Calculated properties

Task: estimate the DFT (PBE) result for GdNbN2 (space group P63/mmc).
Answer: volume 12.5 Å³/atom

Task: estimate the r2SCAN meta-GGA result for Sr3Ti4F18 (space group P-1, No. 2).
Answer: volume 14.9 Å³/atom

Task: estimate the r2SCAN meta-GGA result for rhombohedral K2Sn2O3.
Answer: shear modulus 24 GPa and Young's modulus 59 GPa

Q: What does r2SCAN+U give for MoClF2 (space group I41/amd)?
A: The volume is 23.6 Å³/atom.

Task: estimate the r2SCAN meta-GGA result for Mg2TaN3 (space group P31, No. 144).
Answer: density 7.23 g/cm³ and cohesive energy 5.60 eV/atom

Q: What does r2SCAN+U give for BeMoF6 (space group R-3, No. 148) (remark: the magnetic order is undecided)?
A: The magnetic moment is 0.25 μB/atom.

Task: estimate the PBEsol+DMFT at 1200 K result for LiMgCrF6 (space group P42nm, No. 102) (double counting: following, kelvin: 1200).
Answer: magnetic ions' share of the states at the poorer edge of the gap by DMFT, taken as 0 if there is no gap or a wide band sets it 89 %

Q: What does HSE06 hybrid DFT give for BaS2O3 (space group P21/m)?
A: The calculated band gap is 5.13 eV.

Q: What does PBEsol+DMFT at 600 K with a fixed double counting give for TiFeCoGe (space group R-3m, No. 166) (double counting: fixed, kelvin: 600)?
A: The magnetic ions' share of the states at the poorer edge of the gap by DMFT, taken as 0 if there is no gap or a wide band sets it is 0.0 %.

Task: estimate the r2SCAN meta-GGA result for K2NaSbS3 (space group Cmc21, No. 36).
Answer: magnetic moment 0.00 μB/atom

Task: estimate the r2SCAN meta-GGA result for MnTe (manganese telluride) (space group Cm, No. 8).
Answer: largest atomic moment 4.37 μB, magnetisation 0.00 T and lead of parallel spins over the best other order -116.1 meV per magnetic atom
In the lab, MnTe (NiAs type, P63/mmc) shows an ordered moment of 5 μB (for Mn).

Q: What does DFT (PBE) give for YZrPd2 (space group Fm-3m, No. 225)?
A: The volume is 20.2 Å³/atom.

Task: estimate the r2SCAN+D4 result for molybdite (molybdenum trioxide).
Answer: volume 12.6 Å³/atom
As measured, MoO3 (Pnma) has a volume of 12.69 Å³/atom (diffraction).

Q: What does r2SCAN+rVV10 give for NbVS4 (space group Pm)?
A: The density is 4.01 g/cm³, the energy above competing phases is 39 meV/atom and the cohesive energy is 5.13 eV/atom.

Task: estimate the r2SCAN meta-GGA result for LaPt4Si2 (space group P42/mnm, No. 136).
Answer: magnetic moment 0.00 μB/atom

Task: estimate the r2SCAN meta-GGA result for A15 Ti3Ir.
Answer: density 8.90 g/cm³, energy above competing phases -27 meV/atom, cohesive energy 5.91 eV/atom and states at Fermi level 0.94 per eV per atom